{"compound": "W5Mo2", "space_group": "#69", "system": "+1.2% uniaxial strain along [010]", "method": "PBEsol", "average volume per atom [Å^3/atom]": 15.7}
{"compound": "ZrTi2GeO8", "space_group": "Cm", "method": "rigid-ion Morse (force field)", "average volume per atom [Å^3/atom]": 11.9}
{"compound": "InGaAl2O6", "space_group": "Cm", "system": "+1.5% biaxial strain in the (100) plane", "method": "PBEsol", "average volume per atom [Å^3/atom]": 11.1}
{"compound": "sillimanite (Al2SiO5)", "system": "+3% biaxial strain in the (100) plane", "method": "PBEsol", "average volume per atom [Å^3/atom]": 10.8, "observed": "unstrained Al2SiO5 (Pnma): volume = 10.37 Å³/atom (diffraction)"}